Computed values

## Rb3NaBr4 [Pm-3m]
PBE+D4 results
cell volume per atom: 39.4 Å^3/atom

## MgGeN2 [R-3m, No. 166], +1.6% uniaxial strain along [0001]
PET-OMAD-S (machine-learned potential) results
cell volume per atom: 9.6 Å^3/atom

## W [P6/mmm, No. 191]
AM05 results
cell volume per atom: 16.0 Å^3/atom
lab value: W (Im-3m): volume 15.85 Å³/atom (298 K, diffraction)

## AlNbC2 [P3m1, No. 156]
DFT-PBE results
cell volume per atom: 12.5 Å^3/atom

## Zn2SeO [P-4m2, No. 115]
DFT-PBEsol results
cell volume per atom: 16.5 Å^3/atom

## rock-salt PbTe
DFT-PBEsol results
cell volume per atom: 33.4 Å^3/atom
lab value: volume 33.90 Å³/atom (diffraction)

## c-Si
DFT-PBEsol results
cell volume per atom: 20.0 Å^3/atom
lab value: volume 20.02 Å³/atom (diffraction)

## hexagonal close-packed Re, -2.4% biaxial strain in the (0001) plane
DFT-PBEsol results
cell volume per atom: 14.1 Å^3/atom
lab value: unstrained Re (P63/mmc): volume 14.71 Å³/atom (diffraction)

## B2PN [P-4m2, No. 115]
PET-OMat-S (machine-learned potential) results
cell volume per atom: 8.8 Å^3/atom

## monoclinic HfO2
PET-OMAD-S (machine-learned potential) results
cell volume per atom: 11.3 Å^3/atom
lab value: volume 11.53 Å³/atom (diffraction)

## zinc-blende BAs, at 2.5 GPa
GFN1-xTB (tight binding) results
cell volume per atom: 12.9 Å^3/atom
lab value: BAs (F-43m) at ambient pressure: volume 13.63 Å³/atom (diffraction)

## YScGaN3 [P3m1, No. 156]
DFT-PBEsol results
cell volume per atom: 11.6 Å^3/atom